Calculated properties

Ir2 Nb3 V3 (space group R32) by DFT (PBEsol) → phonon contribution to the basal-plane electrical resistivity at 300 K 37.15 uOhm cm, c-axis resistivity due to electron-phonon scattering at 300 K 36.27 uOhm cm, electron-phonon coupling constant λ 0.497, average distance an electron travels between collisions at 300 K 3.906 nm
Ga2 Ni4 Y1 Zr1 (space group P-6m2) by r2SCAN meta-GGA → phonon contribution to the basal-plane electrical resistivity at 300 K 20.39 uOhm cm, c-axis resistivity due to electron-phonon scattering at 300 K 56.85 uOhm cm, electron-phonon coupling constant λ 0.415, average distance an electron travels between collisions at 300 K 4.929 nm
Cu2 Sr1 Zn2 Zr1 (space group P-3m1) by r2SCAN meta-GGA → phonon contribution to the basal-plane electrical resistivity at 300 K 25.12 uOhm cm, c-axis resistivity due to electron-phonon scattering at 300 K 157.6 uOhm cm, electron-phonon coupling constant λ 0.529, average distance an electron travels between collisions at 300 K 4.320 nm
magnesium germanide (space group P-62m) by DFT (PBEsol) → phonon contribution to the basal-plane electrical resistivity at 300 K 67.89 uOhm cm, c-axis resistivity due to electron-phonon scattering at 300 K 22.23 uOhm cm, electron-phonon coupling constant λ 0.451, average distance an electron travels between collisions at 300 K 6.967 nm
Ag2 Cu1 (space group P63/mmc) by DFT (PBEsol) → phonon contribution to the basal-plane electrical resistivity at 300 K 2.815 uOhm cm, c-axis resistivity due to electron-phonon scattering at 300 K 2.860 uOhm cm, electron-phonon coupling constant λ 0.189, average distance an electron travels between collisions at 300 K 29.94 nm
dizirconium silicide (space group P-62m) by DFT (PBEsol) → phonon contribution to the basal-plane electrical resistivity at 300 K 99.20 uOhm cm, c-axis resistivity due to electron-phonon scattering at 300 K 24.37 uOhm cm, electron-phonon coupling constant λ 0.322, average distance an electron travels between collisions at 300 K 5.062 nm [expt.: Zr2Si (tetragonal, I4/mcm): resistivity 49.4 μΩ cm]
Ge2 Hf1 Ni2 Pd1 (space group P4mm) by r2SCAN meta-GGA → phonon contribution to the basal-plane electrical resistivity at 300 K 62.00 uOhm cm, c-axis resistivity due to electron-phonon scattering at 300 K 113.1 uOhm cm, electron-phonon coupling constant λ 0.856, average distance an electron travels between collisions at 300 K 1.885 nm
AgLaCu (space group P4/nmm) by r2SCAN meta-GGA → phonon contribution to the basal-plane electrical resistivity at 300 K 43.42 uOhm cm, c-axis resistivity due to electron-phonon scattering at 300 K 110.1 uOhm cm, electron-phonon coupling constant λ 0.820, average distance an electron travels between collisions at 300 K 2.602 nm
Ge1 Ni2 Si1 Ti2 (space group P4mm) by DFT (PBEsol) (remark: doubtful) → phonon contribution to the basal-plane electrical resistivity at 300 K 35.47 uOhm cm, c-axis resistivity due to electron-phonon scattering at 300 K 42.87 uOhm cm, electron-phonon coupling constant λ 0.149, average distance an electron travels between collisions at 300 K 8.686 nm
LaScSe2 (space group R3m), on the lattice of YScSe2 by r2SCAN meta-GGA → phonon contribution to the basal-plane electrical resistivity at 300 K 25.36 uOhm cm, c-axis resistivity due to electron-phonon scattering at 300 K 49.91 uOhm cm, electron-phonon coupling constant λ 0.148, average distance an electron travels between collisions at 300 K 12.65 nm
N1 Sc1 Sn1 Zr1 (space group P-3m1), same cell size and shape as ScTiSnN by r2SCAN meta-GGA → phonon contribution to the basal-plane electrical resistivity at 300 K 12.68 uOhm cm, c-axis resistivity due to electron-phonon scattering at 300 K 39.69 uOhm cm, electron-phonon coupling constant λ 0.281, average distance an electron travels between collisions at 300 K 10.33 nm
Al1 Ge1 Pt2 Sr1 (space group I-4m2) by r2SCAN meta-GGA → phonon contribution to the basal-plane electrical resistivity at 300 K 13.87 uOhm cm, c-axis resistivity due to electron-phonon scattering at 300 K 51.59 uOhm cm, electron-phonon coupling constant λ 0.497, average distance an electron travels between collisions at 300 K 7.065 nm
Mg2Sc2Pt3 (space group R-3m) by r2SCAN meta-GGA → phonon contribution to the basal-plane electrical resistivity at 300 K 14.99 uOhm cm, c-axis resistivity due to electron-phonon scattering at 300 K 18.78 uOhm cm, electron-phonon coupling constant λ 0.234, average distance an electron travels between collisions at 300 K 10.30 nm
InAg6Al (space group P-6m2) by r2SCAN meta-GGA → phonon contribution to the basal-plane electrical resistivity at 300 K 7.617 uOhm cm, c-axis resistivity due to electron-phonon scattering at 300 K 5.780 uOhm cm, electron-phonon coupling constant λ 0.366, average distance an electron travels between collisions at 300 K 15.08 nm
4H-gold (space group P63/mmc), initially P63/mmc by r2SCAN meta-GGA → phonon contribution to the basal-plane electrical resistivity at 300 K 3.069 uOhm cm, c-axis resistivity due to electron-phonon scattering at 300 K 3.604 uOhm cm, electron-phonon coupling constant λ 0.231, average distance an electron travels between collisions at 300 K 27.44 nm [expt.: Au (Fm-3m): resistivity 2.214 μΩ cm (polycrystal, 293 K, handbook value), electron–phonon coupling constant 0.13 (femtosecond pump-probe reflectivity); Au (fcc, Fm-3m): resistivity 2.2 μΩ cm (300 K)]
Lu3 N2 (space group P-3m1) by DFT (PBEsol) → phonon contribution to the basal-plane electrical resistivity at 300 K 13.71 uOhm cm, c-axis resistivity due to electron-phonon scattering at 300 K 81.07 uOhm cm, electron-phonon coupling constant λ 0.208, average distance an electron travels between collisions at 300 K 11.52 nm
Pt1 Rh2 (space group P-3m1) by DFT (PBEsol) → phonon contribution to the basal-plane electrical resistivity at 300 K 6.263 uOhm cm, c-axis resistivity due to electron-phonon scattering at 300 K 7.603 uOhm cm, electron-phonon coupling constant λ 0.414, average distance an electron travels between collisions at 300 K 6.233 nm
SrMg2Y (space group P4/mmm) by r2SCAN meta-GGA → phonon contribution to the basal-plane electrical resistivity at 300 K 38.34 uOhm cm, c-axis resistivity due to electron-phonon scattering at 300 K 78.97 uOhm cm, electron-phonon coupling constant λ 0.468, average distance an electron travels between collisions at 300 K 3.913 nm
Al7 Au1 Sr2 (space group P-4m2) by r2SCAN meta-GGA → phonon contribution to the basal-plane electrical resistivity at 300 K 13.66 uOhm cm, c-axis resistivity due to electron-phonon scattering at 300 K 101.9 uOhm cm, electron-phonon coupling constant λ 0.254, average distance an electron travels between collisions at 300 K 12.56 nm
VNb5N6 (space group P-62m) by r2SCAN meta-GGA → phonon contribution to the basal-plane electrical resistivity at 300 K 26.55 uOhm cm, c-axis resistivity due to electron-phonon scattering at 300 K 19.04 uOhm cm, electron-phonon coupling constant λ 0.188, average distance an electron travels between collisions at 300 K 11.91 nm
ScCoC2 (space group P4/nmm) by r2SCAN meta-GGA → phonon contribution to the basal-plane electrical resistivity at 300 K 13.94 uOhm cm, c-axis resistivity due to electron-phonon scattering at 300 K 8.375 uOhm cm, electron-phonon coupling constant λ 0.104, average distance an electron travels between collisions at 300 K 29.94 nm
MgAu2AgAl2 (space group P-3m1) by r2SCAN meta-GGA → phonon contribution to the basal-plane electrical resistivity at 300 K 7.911 uOhm cm, c-axis resistivity due to electron-phonon scattering at 300 K 11.06 uOhm cm, electron-phonon coupling constant λ 0.414, average distance an electron travels between collisions at 300 K 13.49 nm
BaSrPdZn (space group R3m), on the lattice of BaSrPdAl by r2SCAN meta-GGA → phonon contribution to the basal-plane electrical resistivity at 300 K 35.09 uOhm cm, c-axis resistivity due to electron-phonon scattering at 300 K 39.23 uOhm cm, electron-phonon coupling constant λ 0.233, average distance an electron travels between collisions at 300 K 8.647 nm
scandium monotelluride (space group P4/nmm) by r2SCAN meta-GGA → phonon contribution to the basal-plane electrical resistivity at 300 K 58.54 uOhm cm, c-axis resistivity due to electron-phonon scattering at 300 K 576.4 uOhm cm, electron-phonon coupling constant λ 0.797, average distance an electron travels between collisions at 300 K 2.373 nm
NbMoN (space group P4/nmm) by r2SCAN meta-GGA → phonon contribution to the basal-plane electrical resistivity at 300 K 10.25 uOhm cm, c-axis resistivity due to electron-phonon scattering at 300 K 51.16 uOhm cm, electron-phonon coupling constant λ 0.478, average distance an electron travels between collisions at 300 K 12.32 nm
C1 Hf2 N4 W3 (space group P3m1) by r2SCAN meta-GGA → phonon contribution to the basal-plane electrical resistivity at 300 K 38.70 uOhm cm, c-axis resistivity due to electron-phonon scattering at 300 K 336.9 uOhm cm, electron-phonon coupling constant λ 0.602, average distance an electron travels between collisions at 300 K 3.576 nm
Cu1 Si1 Sr1 (space group P-6m2), same cell size and shape as SrGaSi by r2SCAN meta-GGA → phonon contribution to the basal-plane electrical resistivity at 300 K 14.81 uOhm cm, c-axis resistivity due to electron-phonon scattering at 300 K 119.7 uOhm cm, electron-phonon coupling constant λ 0.387, average distance an electron travels between collisions at 300 K 7.276 nm
B1 C2 Zr6 (space group P-31m) by r2SCAN meta-GGA → phonon contribution to the basal-plane electrical resistivity at 300 K 31.99 uOhm cm, c-axis resistivity due to electron-phonon scattering at 300 K 46.39 uOhm cm, electron-phonon coupling constant λ 0.302, average distance an electron travels between collisions at 300 K 5.296 nm
Ag1 Ba2 Ca1 Sr1 (space group P4/mmm) by r2SCAN meta-GGA → phonon contribution to the basal-plane electrical resistivity at 300 K 41.99 uOhm cm, c-axis resistivity due to electron-phonon scattering at 300 K 50.12 uOhm cm, electron-phonon coupling constant λ 0.200, average distance an electron travels between collisions at 300 K 9.802 nm
Ag1 Au1 Zr2 (space group P4mm) by r2SCAN meta-GGA → phonon contribution to the basal-plane electrical resistivity at 300 K 15.71 uOhm cm, c-axis resistivity due to electron-phonon scattering at 300 K 19.05 uOhm cm, electron-phonon coupling constant λ 0.266, average distance an electron travels between collisions at 300 K 8.752 nm
Ta1 V2 (space group I4/mmm) by DFT (PBEsol) → phonon contribution to the basal-plane electrical resistivity at 300 K 24.85 uOhm cm, c-axis resistivity due to electron-phonon scattering at 300 K 44.54 uOhm cm, electron-phonon coupling constant λ 1.056, average distance an electron travels between collisions at 300 K 1.991 nm
Mg2 Pt3 Zr1 (space group P4/mmm), same cell size and shape as Mg2TaPt3 by r2SCAN meta-GGA → phonon contribution to the basal-plane electrical resistivity at 300 K 9.251 uOhm cm, c-axis resistivity due to electron-phonon scattering at 300 K 10.35 uOhm cm, electron-phonon coupling constant λ 0.391, average distance an electron travels between collisions at 300 K 19.33 nm